As measured, Bi2Ga4O9 (Pbam) has a band gap of 2.75 eV (powder). According to r²SCANh, Bi2Ga4O9 (space group Pbam) has a theoretical energy gap of 4.19 eV. At the r2SCAN level, orthorhombic Ag2ZnF4 (space group Pbca, #61) shows a theoretical energy gap of 1.44 eV.